With AM05, we obtain for B20 RuGe (P2₁3) a formation energy per atom of -0.3 eV atom⁻¹.
Measurements on V2O3 (R-3c) find a shear modulus of 80.18 GPa (α-Al2O3 type (trigonal), single crystal, 273 K, Hill average, ultrasonic pulse), a Poisson's ratio of 0.294 (α-Al2O3 type (trigonal), single crystal, 298 K, Hill average, ultrasonic pulse), a C11 of 265 GPa (high-temperature metallic phase, 298 K), a C12 of 71 GPa (trigonal, single crystal, 293 K, ultrasonic) and a C13 of 150 GPa (high-temperature metallic phase, 273 K). With BLYP, we obtain for corundum-type V2O3 (R-3c) a shear modulus of a randomly oriented polycrystal of 93.7 GPa, an isotropic Young's modulus of 242 GPa, a Poisson coefficient ν in the isotropic approximation of 0.292, an elastic modulus C11 of 291 GPa, an elastic modulus C12 of 123 GPa and an elastic modulus C13 of 151 GPa.
In the lab, Tm (P63/mmc) shows an ordered moment of 7 μB (hexagonal, for Tm, neutron diffraction). Calculations on hcp Tm (P6₃/mmc) with revTPSS (remark: 4f moments left out) yield a μ_spin(Tm) of 0.00 μ_B.
In experiments on Nb3Ir (Pm-3n), the Debye temperature is 377 K (A15). With rev-vdW-DF2, we obtain for A15 Nb₃Ir a longitudinal sound velocity of 5.66 km s⁻¹, a shear sound velocity of 3.00 km s⁻¹ and a θ_Debye of 384 K.
Calculations on monoclinic Bi₂CdS₄ (C2/m) with AM05 yield a volume per atom of 24 Å3/atom.
Measurements on CsLiSO4 (Pnma) find a = 8.809, b = 5.449, c = 9.444 Å (diffraction, on the paper's own axes). With r2SCAN meta-GGA, we obtain for orthorhombic CsLiSO₄ (Pnma) a length of lattice vector a of 8.661 Å, a unit-cell edge length b of 5.458 Å and a c lattice constant of 9.562 Å.
Calculations on trigonal CoBr₂ (P3̄m1) (geometry optimized at the r²SCAN-D4 level) with HSE06 hybrid DFT (remark: on the structure from r²SCAN+D4, of the electrons alone, at long wavelengths) yield a refractive index of 2.00 and a Δn of 0.223.
Experiment gives Sc3In (P63/mmc) an ordered moment of 0.051 μB (for Sc, magnetisation). Calculations on hexagonal Sc₃In (P6₃/mmc) with HSE06+D3 yield a μ_spin(Sc) of 0.42 μ_B.
When ZnSe (F-43m) is measured, a = 5.668 Å (sphalerite, 298 K). Calculations on ZnSe with SCAN yield a length of lattice vector a of 5.648 Å.
With HISS, we obtain for calcite-type FeBO₃ (at the r2SCAN+U geometry) a theoretical direct band gap of 4.72 eV.
Experimentally, DyVO4 (I41/amd) has an optical gap of 3.72 eV (roughly, at an unstated temperature, by diffuse reflectance, on a polycrystal). Calculations on DyVO4 (I41/amd) with PBE0 (remark: 4f levels left out) yield a theoretical Eg of 5.4 eV.
Calculations on orthorhombic MnGeO₃ (Pbca) with r2SCAN+rVV10 yield a formation energy per atom of -1.9 eV atom⁻¹.
In the lab, CoB (Pnma) shows a = 5.25, b = 3.042, c = 3.956 Å (powder X-ray diffraction, on the paper's own axes). Calculations on orthorhombic CoB (Pnma) with HSE06 hybrid DFT yield a length of lattice vector a of 5.049 Å, a unit-cell edge length b of 3.049 Å and a c lattice constant of 3.854 Å.
Experiment gives MnO (Fm-3m) a formation enthalpy of -385.2 kJ/mol (powder, tabulated thermochemical value). Calculations on rock-salt MnO (Fm-3m) with optB88-vdW yield a formation energy per atom of -1.5 eV atom⁻¹.
When HoPO4 (I41/amd) is measured, the formation enthalpy is -1972 kJ/mol (powder, 298.15 K, oxide-melt solution calorimetry). Calculations on HoPO4 (I41/amd) with HSE06 hybrid DFT yield a formation energy per atom of -3.2 eV atom⁻¹.
With RPBE, we obtain for monoclinic Ti₃O₅(OH)₂ (C2/m) a formation energy per atom of -2.3 eV atom⁻¹.